How well do first-principles methods describe C14 Laves phase KAu2?

Volume
- calculated, PBE: 23.71 Å³/atom
- calculated, CHGNet 0.3.0 (machine-learned potential): 25.09 Å³/atom
- calculated, PET-MAD-S 1.6 (machine-learned potential): 22.88 Å³/atom
- calculated, r2SCAN: 22.8 Å³/atom
- experiment: 22.34 Å³/atom (diffraction)

Lattice constant a
- calculated, PBE: 5.767 Å
- experiment: 5.623 Å (diffraction)

Lattice constant c
- calculated, PBE: 9.85 Å
- experiment: 9.791 Å (diffraction)